Calculated properties

compound; symmetry; method; atomic volume [Å^3/atom]; expt.
MoNi4; I4/m; r²SCAN; 11.3; volume = 11.66 Å³/atom (diffraction)
LaCo3; C2/m; r²SCAN; 16.0; -
Na2DyCl5; P21/c; r²SCAN+rVV10; 26.5; -
Bi2 Ca4 Se1; No. 55; r²SCAN+rVV10; 32.8; -
B1 Li1 O4 Si1; No. 146; r²SCAN; 9.2; B1 Li1 O4 Si1 (I-4): volume = 9.29 Å³/atom (diffraction)
Ti2BCl2; R-3m; rev-vdW-DF2; 16.1; -
Cs2 Nb2 O5 S1; No. 2; r²SCAN+rVV10; 20.9; -
AlTaO4; C2/m; r²SCAN; 11.8; volume = 11.73 Å³/atom (diffraction)